{"compound": "1T-titanium disulfide", "space_group": "P-3m1", "system": "La(Ti) defect, 1-in-9 replacement", "method": "rVV10", "D(E) averaged from about 0.4 eV below to about 0.4 eV above EF [states/eV per atom]": 0.270}
{"compound": "LaPtGa3", "space_group": "I4mm", "method": "DFT-r2SCAN", "a [Å]": 4.369, "c [Å]": 10.51, "mass per unit volume [g cm⁻³]": 8.992, "mean nearest-neighbor separation [Å]": 2.636, "minimum distance between any two atoms [Å]": 2.464}
{"compound": "BaGa2Ge2", "space_group": "P-3m1", "method": "MACE-MPA-0 (machine-learned potential)", "formation energy from the elements [eV/atom]": -0.34}
{"compound": "LaAlSiO₅", "space_group": "C2/c", "method": "DFT-HSE06", "volume [Å³/atom]": 11.4}
{"compound": "HfGaAl₂", "space_group": "I4/mmm", "system": "Si(Al) defect, 1-in-18 replacement", "method": "optPBE-vdW", "D(E) averaged from about 0.4 eV below to about 0.4 eV above EF [states/eV per atom]": 0.284}
{"compound": "Ti₅Co₄Cu", "space_group": "P4/mmm", "system": "(101)-oriented surface, film 11.5 angstroms in thickness", "method": "DFT-r2SCAN", "remark": "doubtful", "D(E) averaged from about 0.2 eV below to about 0.2 eV above EF [states/eV per atom]": 0.656, "DOS spin polarization near EF [%]": 30.75, "highest spin magnetic moment among all atomic sites [μ_B]": 1.444}
{"compound": "LuAuSi", "space_group": "P-6m2", "system": "(11-20) surface, 6.4 Å film", "method": "BEEF-vdW", "calculated band-gap energy [eV]": 0.00}
{"compound": "ordered Cd₀.₈Hg₀.₂Se₀.₄Te₀.₆", "space_group": "R3m", "system": "(010)-oriented surface, film 9.0 angstroms in thickness", "method": "DFT-HSE06", "calculated direct gap Eg,dir [eV]": 1.920}
{"compound": "PdAgF4", "space_group": "P21/c", "system": "neutral Pd interstitial, 24-atom cell", "method": "r2SCAN-L", "D(E) averaged from about 0.4 eV below to about 0.4 eV above EF [states/eV per atom]": 0.411}
{"compound": "HfTaC₂", "space_group": "R-3m", "system": "Nb(Ta) defect, 1-in-7 replacement", "method": "DFT-r2SCAN", "a [Å]": 3.208, "c [Å]": 15.79, "avg. dopant–NN distance (6 neighbors) [Å]": 2.259, "ΔV/V (per-atom volumes) [%]": 0.087}
{"compound": "Ru2RhCoAl4", "space_group": "R3m", "system": "(11-20) surface, 4.2 Å film", "method": "DFT (LDA)", "work function [eV]": 4.89}
{"compound": "Ba₃As₂Bi", "space_group": "P-62m", "method": "DFT-PBEsol", "G_VRH [GPa]": 14.53, "VRH-averaged elastic modulus E [GPa]": 38.06, "c11 [GPa]": 52.59, "c12 [GPa]": 29.57, "c13 [GPa]": 21.38, "c33 [GPa]": 51.19}
{"compound": "Ca₂MgRh₃", "space_group": "P6₃/mmc", "system": "(10-10)-oriented surface, film 9.5 angstroms in thickness", "method": "DFT-HSE06", "D(E) averaged from about 0.2 eV below to about 0.2 eV above EF [states/eV per atom]": 0.412}
{"compound": "CaYPt2", "system": "(110) film, about 10 Å thick (on the ordered crystal's own axes)", "method": "HISS", "D(E) averaged from about 0.2 eV below to about 0.2 eV above EF [states/eV per atom]": 0.384}
{"compound": "MgSc₃Ru₂", "space_group": "P4/mmm", "system": "(110)-oriented surface, film 4.5 angstroms in thickness", "method": "vdW-DF2", "remark": "doubtful", "D(E) averaged from about 0.2 eV below to about 0.2 eV above EF [states/eV per atom]": 0.695}
{"compound": "Ca₅Ga₂N₄", "space_group": "P2₁/c", "system": "Sc(Ca) defect (site 3 of 3), 1-in-20 replacement", "method": "DFT-r2SCAN", "remark": "doubtful: the moment doesn't fit the electron count, so bands are partly filled on this k-mesh", "calculated HOMO-LUMO gap [eV]": 0.000}
{"compound": "TlHgCl₃", "space_group": "Pnma", "system": "(001)-oriented surface, film 13.9 angstroms in thickness", "method": "DFT-HSE06", "calculated direct gap Eg,dir [eV]": 3.839, "lab value": "bulk TlHgCl3 (Pnma): band gap = 2.74 eV (single crystal, 292 K, optical absorption edge)"}
{"compound": "Cu₄Zn₃Al₂", "space_group": "P-3m1", "system": "(10-10)-oriented surface, film 7.2 angstroms in thickness", "method": "DFT (LDA)", "calculated band-gap energy [eV]": 0.00}
{"compound": "cadmium iodide", "system": "V(Cd)⁰ defect in a sheet, supercell of 36 atoms, under iodine-rich conditions", "method": "DFT-HSE06", "remark": "doubtful: it includes the strain energy of another functional's geometry", "ΔEf [eV]": 2.14}
{"compound": "Sc₆Al₂O", "space_group": "Fm-3m", "method": "SevenNet-0 (machine-learned potential)", "remark": "without LO-TO splitting", "maximum zone-center phonon frequency (no LO-TO splitting) [cm⁻¹]": 359}
{"compound": "TiHf4NbC6", "space_group": "P3m1", "method": "DFT-HSE06", "D(E) averaged from about 0.4 eV below to about 0.4 eV above EF [states/eV per atom]": 0.154}
{"compound": "LaCuCoP₂", "space_group": "I-4m2", "method": "DFT-r2SCAN", "remark": "doubtful: it relaxed to a cell whose proportions differ from the given one's by over 8%", "D(E) averaged from about 0.4 eV below to about 0.4 eV above EF [states/eV per atom]": 0.705}
{"compound": "HfCoSi", "space_group": "I4/mmm", "system": "(100)-oriented surface, film 9.2 angstroms in thickness", "method": "DFT-HSE06", "D(E) averaged from about 0.2 eV below to about 0.2 eV above EF [states/eV per atom]": 0.426}
{"compound": "β-strontium cyanamide", "system": "As(N) defect, 1-in-16 replacement", "method": "DFT-r2SCAN", "a [Å]": 4.055, "c [Å]": 15.20, "average distance from the impurity site to its closest neighbour [Å]": 1.743, "ΔV/V (per-atom volumes) [%]": 4.892}
{"compound": "Ge₃SiC", "space_group": "Cm", "method": "MS-B86bl", "D(E) averaged from about 0.2 eV below to about 0.2 eV above EF [states/eV per atom]": 0.032}
{"compound": "ordered ZnW₀.₅Mo₀.₅N₂", "space_group": "P-6m2", "system": "(11-20)-oriented surface, film 7.2 angstroms in thickness", "method": "DFT-PBEsol", "remark": "doubtful", "work function [eV]": 4.13}
{"compound": "CsAuSe₂S", "space_group": "C2/c", "system": "(001)-oriented surface, film 3.5 angstroms in thickness", "method": "DFT-PBEsol", "E_vac − E_VBM [eV]": 4.92}
{"compound": "MnPd₃", "space_group": "P6₃/mmc", "system": "Oᵢ⁰ defect, 24 atoms per supercell", "method": "DFT-r2SCAN", "maximum change in position of a host atom [Å]": 0.200}
{"compound": "Zr₃Ir₂RhGa₃", "space_group": "P-62m", "system": "(10-10)-oriented surface, film 6.2 angstroms in thickness", "method": "HISS", "work function [eV]": 3.71}
{"compound": "HfTaSi₂C₄", "space_group": "P3m1", "method": "PET-OMat-S (machine-learned potential)", "volume [Å³/atom]": 12.8}
{"compound": "ordered Cd₀.₁₂₅Hg₀.₂₅Zn₀.₆₂₅S", "space_group": "P3m1", "method": "DFT-r2SCAN", "calculated largest eigenvalue gap in the neighborhood of the Fermi level [eV]": 0.819, "calculated HOMO-LUMO gap [eV]": 0.819}
{"compound": "Pd2Ni", "space_group": "I4/mmm", "system": "neutral H interstitial, 27-atom cell, Pd-rich", "method": "DFT-PBEsol", "ΔEf [eV]": -0.13}